DFT results

According to PBE0, NaFeF<sub>3</sub> in Cmcm (moments aligned ferromagnetically) has a largest local magnetic moment (spin contribution) of 3.505 Bohr magnetons. Experiment gives NaFeF3 (Pnma) an ordered moment of 4.242 μB (for Fe, powder neutron diffraction).
According to PBE, Nb<sub>9</sub>Co<sub>4</sub>Si in I4/mcm has a largest local magnetic moment (spin contribution) of 0.000 Bohr magnetons.